We ran r²SCAN+U on LiYVWO6 [P21] and found that its calculated absorption onset relative to the band gap is 0.10 eV, its Δn(589 nm) is 0.528 and its optical constant n at 589 nm is 0.59. When Gd5Sc3O12 [I212121] is calculated with r²SCAN, the density is 6.49 g/cm^3, the decomposition energy (negative if stable) is 54 meV/atom and the atomization energy per atom is 7.04 eV/atom. When Bi12WMo3Te2O36 [P1] is calculated with r²SCAN, the K_0 is 70 GPa. We ran full matrix elements in PBEsol, on HSE06's bands on TbBiO3 [R-3] (carriers: electrons) and found that its full-matrix-element electron mobility is 42 cm2/V·s. When CsNaIn2Te4 [P4/mcc] is calculated with Meep, on r²SCAN+rVV10 with the gap of HSE06, the wire-grid PER at 248 nm is 55.1 dB and the 248 nm transmittance as a wire-grid polarizer is 41 %. We ran r²SCAN+U on LaCuO3 [P21/c] and found that its atomic volume is 14 Å³ per atom. Experiment gives LaCuO3 (P4/mmm) a volume of 11.59 Å³/atom (diffraction). When the PtAg2H2 (010) surface [Cmcm] is calculated with r²SCAN+rVV10, the workfunction is 4.7 eV. When Ti4Ag9C3 [R-3m] is calculated with r²SCAN, the density is 8.29 g/cm^3, the atomization energy per atom is 4.59 eV/atom and the DOS at the Fermi level is 0.311 per eV per atom.